Calculations on the (11-20) surface of BaIrPdO6 in P312 (7.8 Å film) with HSE06 hybrid DFT yield a maximum spin magnetic moment on a single atom of 0.727 Bohr magnetons.
Calculations on perovskite YCrO₃(001) surface (5.2 Å film) with DFT (PBEsol) (remark: not the ground state) yield a maximum spin magnetic moment on a single atom of 2.218 Bohr magnetons.
With DFT (PBEsol), we obtain for monoclinic FeNb₂O₆(010) surface in C2/m (3.7 Å film) a maximum spin magnetic moment on a single atom of 3.304 Bohr magnetons.
Calculations on K2UBr6 in Fm-3m with MS-PBEl yield a maximum spin magnetic moment on a single atom of 2.057 Bohr magnetons.
With r2SCAN meta-GGA, we obtain for a (001) film of MnO2 (about 10 Å thick) (remark: not the ground state) a maximum spin magnetic moment on a single atom of 2.675 Bohr magnetons.
With r²SCAN+rVV10, we obtain for monoclinic Ca₂CoTeO₆ in P2₁/c a maximum spin magnetic moment on a single atom of 2.636 Bohr magnetons. Experiment gives Ca2CoTeO6 (P21/c) an ordered moment of 2.37 μB (for Co, 2.2 K, neutron powder diffraction).
Calculations on CaInVF6 in P312 with DFT (PBEsol) yield a maximum spin magnetic moment on a single atom of 1.606 Bohr magnetons.
With HSE06+D3(BJ), we obtain for monoclinic Hf₃VS₂Se₆ in Cm a maximum spin magnetic moment on a single atom of 1.180 Bohr magnetons.
Calculations on GdScO3 in Pnma with r2SCAN meta-GGA yield a maximum spin magnetic moment on a single atom of 6.850 Bohr magnetons.
Calculations on triclinic SrV₄O₁₀ in P1̄ with r2SCAN meta-GGA yield a maximum spin magnetic moment on a single atom of 0.619 Bohr magnetons.
With DFT (PBEsol), we obtain for Cu2MnSiS4 in Pmn21 a maximum spin magnetic moment on a single atom of 4.044 Bohr magnetons. Experimentally, it has an ordered moment of 4.1 μB (for Mn, 2 K, neutron powder diffraction).
Calculations on monoclinic Gd₂Si₂O₇(010) surface in P2₁/c (16.5 Å film) with HSE06 hybrid DFT yield a maximum spin magnetic moment on a single atom of 6.928 Bohr magnetons.
With r2SCAN meta-GGA, we obtain for orthorhombic AgNi₂GaF₈ in Cmmm a maximum spin magnetic moment on a single atom of 1.758 Bohr magnetons.
Calculations on triclinic CuTiO₃ in P1̄ with r2SCAN meta-GGA yield a maximum spin magnetic moment on a single atom of 0.662 Bohr magnetons.
With vdW-DF, we obtain for rhombohedral Sr₃IrO₆ in R3̄ (remark: not the ground state) a maximum spin magnetic moment on a single atom of 1.510 Bohr magnetons.
Calculations on rhombohedral BiFeO₃ with MS-PBEl yield a maximum spin magnetic moment on a single atom of 3.920 Bohr magnetons. Experimentally, it has an ordered moment of 3.75 μB (R3c, for Fe).